Computed values

Formula; Space group; System; Theory; Result; experiment
ZnLiSb; F4̄3m; -; r²SCAN; unit-cell parameter a 6.343 Å; a = 6.23 Å (powder)
GaInAsSb; R3m; -; LDA; "unit-cell parameter a 4.262 Å; c 21.07 Å; density ρ 5.729 g/cm3; mean NN distance 2.580 Å; min. internuclear distance 2.556 Å"; -
CdSnHg2Te4; P4/mmm; -; PBEsol; "unit-cell parameter a 4.303 Å; c 12.09 Å; density ρ 8.479 g/cm3; mean NN distance 3.000 Å; average distance from Te to its 6 nearest neighbors 3.036 Å"; -
defect chalcopyrite Ga₂HgSe₄; -; substitutional Br on the Se site (Br_Se), 1 in every 20 substituted; r²SCAN; "unit-cell parameter a 5.916 Å; c 10.73 Å; average of the 3 shortest interatomic distances from the doping site 2.772 Å; change in average atomic volume 2.593 %"; -
SnMg₂SiO₆; R3; -; r²SCAN; "unit-cell parameter a 5.028 Å; c 13.63 Å"; -
Cr₂F₅; C2/c; substitutional vanadium on the Cr site (6-fold site), 1 in every 8 substituted; LDA; "unit-cell parameter a 7.604 Å; b-axis length 7.237 Å; c 6.989 Å; average of the 6 shortest interatomic distances from the doping site 1.909 Å; change in average atomic volume 0.473 %"; -
InSb; -; substitutional Ge on the Sb site (Ge_Sb), 1 in every 16 substituted; PBEsol; "unit-cell parameter a 6.490 Å; average of the 4 shortest interatomic distances from the doping site 2.625 Å; change in average atomic volume -1.380 %"; -
CoNaF₄; Cmmm; substitutional O on the F site (O_F) (next to 1 Co), with 6.25% oxygen; PBEsol; "unit-cell parameter a 6.852 Å; b-axis length 7.122 Å; c 3.115 Å; mean dopant–nearest-neighbour distance 1.607 Å; change in average atomic volume -0.675 %"; -
ZrTi3O8; C222; -; PBEsol; "unit-cell parameter a 5.404 Å; b-axis length 9.880 Å; c 5.413 Å"; -
RuCo₃; P6₃/mmc; substitutional Fe on the Ru site (Fe_Ru), 1 in every 6 substituted; PBEsol; "unit-cell parameter a 4.996 Å; c 3.993 Å; average of the 12 shortest interatomic distances from the doping site 2.476 Å; change in average atomic volume -0.835 %"; -
SnGa₂MgN₄; Pm; -; PBEsol; "unit-cell parameter a 5.349 Å; b-axis length 3.293 Å; c 5.732 Å; density ρ 5.566 g/cm3; mean NN distance 1.964 Å; conventional unit cell angle β 90.02 deg"; -
SnSi₃; P3m1; substitutional Bi on the Sn site (Bi_Sn), 1 in every 9 substituted; r²SCAN; "unit-cell parameter a 4.039 Å; c 6.677 Å; average of the 4 shortest interatomic distances from the doping site 2.659 Å; change in average atomic volume 0.514 %"; -
HfTiNb2N4; Pmm2; -; PBEsol; "unit-cell parameter a 2.992 Å; b-axis length 5.368 Å; c 5.168 Å"; -
AlGaIn₅N₇; Cm; substitutional C on the N site (C_N) (site 2 of 7), 1 in every 21 substituted; PBE; "unit-cell parameter a 5.977 Å; b-axis length 3.450 Å; c 20.05 Å; average of the 4 shortest interatomic distances from the doping site 2.166 Å; change in average atomic volume 0.268 %"; -
MgSiN₂; P3m1; substitutional C on the N site (C_N) (3-fold site), 1 in every 18 substituted; PBEsol; "unit-cell parameter a 3.079 Å; c 5.311 Å; average of the 3 shortest interatomic distances from the doping site 1.885 Å; change in average atomic volume 0.395 %"; -
HgZnSSe; Pmm2; substitutional Al on the Hg site (Al_Hg), 1 in every 8 substituted; r²SCAN; "unit-cell parameter a 4.043 Å; b-axis length 4.101 Å; c 5.827 Å; average of the 4 shortest interatomic distances from the doping site 2.360 Å; change in average atomic volume -0.467 %"; -